How well do first-principles methods describe NiSn (P63/mmc)?

### Lattice constant c
| source | value | notes |
|---|---|---|
| DFT (r2SCAN) | 5.043 Å | calculated |
| measured | 5.184 Å | NiAs type |
| measured | 5.123 Å | NiAs type, 298 K |

### Volume
| source | value | notes |
|---|---|---|
| BLYP | 18.67 Å³/atom | calculated |
| WC | 16.78 Å³/atom | calculated |
| SevenNet-l3i5 (machine-learned potential) | 17.36 Å³/atom | calculated |
| PET-MAD-S 1.6 (machine-learned potential) | 16.96 Å³/atom | calculated |
| DFT-PBEsol | 16.76 Å³/atom | calculated |
| PET-OMat-S (machine-learned potential) | 17.44 Å³/atom | calculated |
| DFT (r2SCAN) | 17 Å³/atom | calculated |
| SCAN | 16.79 Å³/atom | calculated |
| r2SCAN+rVV10 | 16.8 Å³/atom | calculated |
| DFT-PBE | 17.56 Å³/atom | calculated |
| optB86b-vdW | 17.16 Å³/atom | calculated |
| optB88-vdW | 17.54 Å³/atom | calculated |
| DFT (LDA) | 16.33 Å³/atom | calculated |
| hybrid DFT (HSE06) | 16.89 Å³/atom | calculated |
| measured | 18.18 Å³/atom | diffraction |

### Lattice constant a
| source | value | notes |
|---|---|---|
| DFT (r2SCAN) | 3.946 Å | calculated |
| measured | 4.048 Å | NiAs type |
| measured | 4.089 Å | NiAs type |
| measured | 4.08 Å | NiAs type |
| measured | 4.09 Å | NiAs type |